First-principles data

r²SCAN predicts that CdNaAgSnSe4 (C2) (pressure: 2 GPa) has a calculated band gap of 0.81 eV.
PBEsol predicts that ordered ZnS0.5Se0.5 (I-42m) has a cell volume per atom of 20.8 Å³ per atom.
SCAN predicts that B2 MnZn (Pm-3m) has a maximum atom-resolved spin moment of 3.769 μ_B. In experiments on Mn0.50Zn0.50 (alloy, β1, CsCl type, Pm-3m), the ordered moment is 3.4 μB (for Mn, canted, total Mn moment, neutron diffraction).
SevenNet-0 (machine-learned potential) gives Zn4Sb2S (P4/mmm) a ΔE_f of 0.02 eV atom⁻¹.
rev-vdW-DF2 gives BeSiN2 (P-6m2) a calculated band gap of 0.00 eV.
r²SCAN predicts that AgSn (P63/mmc) (remark: without LO-TO splitting) has a highest Γ-point phonon frequency of 183 cm-1.
PET-OMat-S+D3(BJ) (machine-learned potential) predicts that zinc-blende CdS has a cell volume per atom of 25.2 Å³ per atom. When it is measured, the volume is 24.81 Å³/atom (diffraction).
PBE predicts that Ta3WC2N2 (Cm) (+2.4% biaxial strain parallel to (100)) has a DOS within ~0.2 eV of E_F of 0.417 states/eV per atom, a strain energy of 28.61 meV atom⁻¹ and a ⟨σ_∥⟩ (tension positive) of 16.68 GPa.
PBE predicts that ScTaO4 (P-4m2) (pressure: 2.5 GPa) has a harmonic mean of the directional hole effective masses of 1.153 m_e.
Stillinger-Weber (force field) gives Cd4SSe2Te (P3m1) (P3m1 order with 10% unlike pairs) a cell volume per atom of 28.4 Å³ per atom.
r2SCAN+rVV10 predicts that RuBiO3 (R-3) has a total magnetic moment per atom of 0.20 μB per atom.
PET-OMat-S (machine-learned potential) gives ordered Co2Hf0.5Zr0.5Si2 (Cmmm) (remark: without LO-TO splitting) a highest Γ-point phonon frequency of 499 cm-1.
MACE-MPA-0 (machine-learned potential) gives InScZnO4 (R3m) (remark: without LO-TO splitting) a highest Γ-point phonon frequency of 561 cm-1.
WC predicts that MgO has a harmonic mean of the directional hole effective masses of 0.838 m_e.
SevenNet-l3i5 (machine-learned potential) predicts that WFe2B3 (C2/m) has a frequency of the lowest Γ-point optical mode (negative values denote imaginary frequencies) of 126.6 cm-1.
SCAN gives beta-Mn2V2O7 (C2/m) (+1.2% uniaxial strain along [010]) a maximum atom-resolved spin moment of 4.349 μ_B. Experimentally, unstrained Mn2V2O7 (alpha, triclinic, P-1) has an ordered moment of 5.19 μB (single crystal, for Mn, 4 K, single-crystal neutron diffraction refinement).
PBE gives ordered Ta0.5Nb0.5N (P-6m2) (P-6m2 ordering, 25% unlike pairs) a DOS within ~0.4 eV of E_F of 0.091 states/eV per atom.
PBEsol predicts that CsGaTe2 (C2/c) (-3% biaxial strain parallel to (010)) has a longest Ga–X distance (X = first-shell neighbor) of 2.642 angstrom and an ε_⊥ (normal to the (010) plane) of 3.031 %.
r²SCAN gives AuTe2I (Pmma) (+1.5% biaxial strain parallel to (010)) a longest Au–X distance (X = first-shell neighbor) of 2.712 angstrom and an ε_⊥ (normal to the (010) plane) of -0.740 %.
PET-MAD-S 1.6 (machine-learned potential) predicts that Au3Zn2 (R-3m) has a ΔE_f of -0.06 eV atom⁻¹.
PBE predicts that Al2InN3 (Cmc21) has a cell volume per atom of 12.2 Å³ per atom.
GFN1-xTB (tight binding) predicts that ordered Si0.5Ge0.5 (P1) (pressure: 10 GPa) has a cell volume per atom of 18.9 Å³ per atom.
r²SCAN gives ordered K0.5Li0.5NbO3 (R3m) (R3m ordering, 20% unlike pairs) a configurational energy (R3 ordering taken as zero) of 357.8 meV atom⁻¹.
PBE gives PbGeTe2 (R3m) (remark: doubtful: it includes the strain energy of another functional's geometry) a ΔE_f of -0.20 eV atom⁻¹.